Computed values

When Ba2SbBSe5 (C2, No. 5) is calculated with r2SCAN+rVV10, the total magnetic moment per atom is 0.00 Bohr magnetons per atom.
We ran DFT (r2SCAN) on PdNi (R-3m, No. 166) and found that its maximum local magnetic moment is 1.07 Bohr magnetons, its net magnetization is 0.51 T, its abs(P(EF)) is 71 % and its energy of the lowest non-ferromagnetic order relative to the ferromagnetic state is 10.5 meV per magnetic atom.
We ran DFT (r2SCAN) on Cu4Na5O9 (C2/m, No. 12) and found that its maximum local magnetic moment is 0.82 Bohr magnetons, its net magnetization is 0.00 T and its energy of the lowest non-ferromagnetic order relative to the ferromagnetic state is -82 meV per magnetic atom.
We ran DFT (r2SCAN) on PbLiF3 (Cmcm, No. 63) and found that its mass density is 6.37 g cm⁻³ and its cohesive energy Ec is 4.14 eV atom⁻¹.
When Pt2IrLi6 (R-3m, No. 166) is calculated with DFT (r2SCAN), the total magnetic moment per atom is 0.00 Bohr magnetons per atom.
When Ba2CrO4 (P21/m) is calculated with DFT (PBE), the V/N is 18.6 Å3/atom. In experiments on Ba2CrO4 (Pna21), the volume is 16.76 Å³/atom (diffraction).
We ran DFT (r2SCAN) on double perovskite TaLuBa2O6 and found that its energy release (−ΔE) on reactive uptake of CO2 is 1.50 eV per molecule and its first-step CO2 uptake by mass is 12.1 %.
We ran r2SCAN with spin-orbit coupling on Cd2AgTlS4 (I-4, No. 82) and found that its overall proportion of CBM spin polarization along one axis from r2SCAN is 50 % and its r2SCAN VBM valley splitting is 0.000 meV.
When GaLiSe2 (I-42d, No. 122) is calculated with rev-vdW-DF2, the V/N is 23.5 Å3/atom. Experiment gives GaLiSe2 (Pna21) a volume of 22.98 Å³/atom (diffraction).
When CsMgSb (P4/nmm) is calculated with r2SCAN+rVV10, the mass density is 4.33 g cm⁻³ and the cohesive energy Ec is 2.55 eV atom⁻¹.
We ran r2SCAN+rVV10 on IrTeCl (P6_3mc, No. 186) and found that its computed E_gap is 1.51 eV.
We ran DFT (r2SCAN) on Ac2MgTiO6 (R-3) and found that its mass density is 8.14 g cm⁻³, its decomposition energy (negative if stable) is -58 meV per atom and its cohesive energy Ec is 6.61 eV atom⁻¹.
When LuO2H (Pca2_1, No. 29) is calculated with hybrid DFT (HSE06), the V/N is 10.2 Å3/atom.
We ran DFT (r2SCAN) on InLiSiTe4 (I-4, No. 82) and found that its total magnetic moment per atom is 0.00 Bohr magnetons per atom.
When Cu3YS3 (R-3, No. 148) is calculated with DFT (r2SCAN), the bulk modulus B0 is 84 GPa.
When Nb2FeO6 (C2/m, No. 12) is calculated with r2SCAN+U, the band-edge d-orbital character (lesser of donor at the valence edge and acceptor at the conduction edge) is 71 %.
We ran DFT (PBEsol) on Sr2Li17 (R-3m, No. 166) and found that its mass density is 1.06 g cm⁻³ and its total density of states (TDOS) at EF is 0.60 per eV per atom.
We ran a test of r2SCAN+U's magnetic order (no splitting calculated) on CrCoAgF6 (Pc, No. 7) and found that its mean altermagnetic spin-splitting energy calculated with the HSE06 hybrid functional is 0.000 eV.
We ran DFT (PBEsol) on CoThH3 (Cmcm, No. 63) and found that its heat of formation is -0.47 eV atom⁻¹.
We ran DFT (r2SCAN) on Cr3Cu2SbSe8 (R-3m, No. 166) and found that its maximum local magnetic moment is 2.89 Bohr magnetons, its net magnetization is 0.33 T, its abs(P(EF)) is 10 % and its energy of the lowest non-ferromagnetic order relative to the ferromagnetic state is 4 meV per magnetic atom.
When Na4Al3Si3O14 (P1, No. 1) is calculated with DFT (r2SCAN) (remark: the magnetic order is undecided), the maximum local magnetic moment is 0.33 Bohr magnetons and the net magnetization is 0.03 T.
When TiHg2Se2 (P-3m1, No. 164) is calculated with r2SCAN+rVV10, the total magnetic moment per atom is 0.00 Bohr magnetons per atom.
When ReCrGa2O8 (Cmmm, No. 65) is calculated with DFT (r2SCAN), the V/N is 10.4 Å3/atom.
We ran hybrid DFT (HSE06) on BiLi3F6 (Cc, No. 9) and found that its computed Eg (direct) is 7.07 eV.